Task: estimate the GGA-PBEsol result for pyrite-type PtBi2 [Pa-3].
Answer: mass density 13.40 g/cm3, mean nearest-neighbor separation 2.777 Å, cell length a 6.724 Å and average Bi-site bond length (4 nearest neighbors) 2.841 Å
In experiments on it, the density is 13.526 g/cm³ (pyrite, 298 K) and a = 6.69 Å (α cP12).

Task: estimate the GGA-PBE result for hexagonal tungsten carbide.
Answer: V/N 10.5 Å³/atom
As measured, it has a volume of 10.38 Å³/atom (300 K, diffraction).

Task: estimate the PET-OMAD-S (machine-learned potential) result for Rb2PtC2 [P-3m1].
Answer: modulus of rigidity (Hill average) 17.57 GPa, E$_{VRH}$ 46.02 GPa, elastic constant C$_{11}$ 39.05 GPa, elastic constant C$_{12}$ 19.61 GPa, elastic constant C$_{13}$ 9.42 GPa and elastic constant C$_{33}$ 316.9 GPa

Task: estimate the r2SCAN meta-GGA result for Zr$_2$VCN$_2$ [P$\bar{3}$m1, #164] (remark: doubtful).
Answer: formation enthalpy -1.32 eV per atom

Task: estimate the r2SCAN meta-GGA result for HfZrN$_2$ [P$\bar{6}$m2, #187].
Answer: lowest optical phonon frequency at Γ (imaginary shown as negative) 151.0 cm^-1, phonon contribution to the basal-plane electrical resistivity at 300 K 37.62 μΩ cm, phonon-limited resistivity along the c axis at 300 K 10.23 μΩ cm, e-ph coupling constant 0.421 and mean free path of electrons at 300 K 7.784 nm

Task: estimate the GGA-PBEsol result for rock-salt yttrium monoselenide [Fm$\bar{3}$m, #225] ((001)-plane biaxial strain: +2%).
Answer: near-Fermi-level density of states (DOS, window half-width ≈ 0.2 eV) 0.508 states/eV per atom, mean carrier speed at the Fermi energy 8.176 10⁵ m/s, intraband plasma frequency ω$_p$ (isotropic average) 6.319 eV, ħω_p,ab 6.264 eV, c-axis unscreened plasma energy 6.429 eV and product of resistivity and electron mean free path, averaged over directions 10.75 10⁻¹⁶ Ω m²

Task: estimate the MACE-MPA-0 (machine-learned potential) result for antiperovskite Ca$_3$NSb (ε_[001] = +2.4%, uniaxial).
Answer: elastic strain energy 3.802 meV atom⁻¹ and uniaxial normal stress (compression negative) 2.153 GPa

Task: estimate the GGA-PBEsol result for TiTaGe$_2$ [R$\bar{3}$m, #166].
Answer: product of resistivity and electron mean free path, averaged over directions 13.37 10⁻¹⁶ Ω m², in-plane ρλ product 12.73 10⁻¹⁶ Ω m², ρλ along the c-axis 14.87 10⁻¹⁶ Ω m², Hill-averaged Poisson ratio 0.333, longitudinal wave speed c$_L$ in a polycrystal 4.820 km s⁻¹ and isotropic aggregate V$_S$ 2.411 km s⁻¹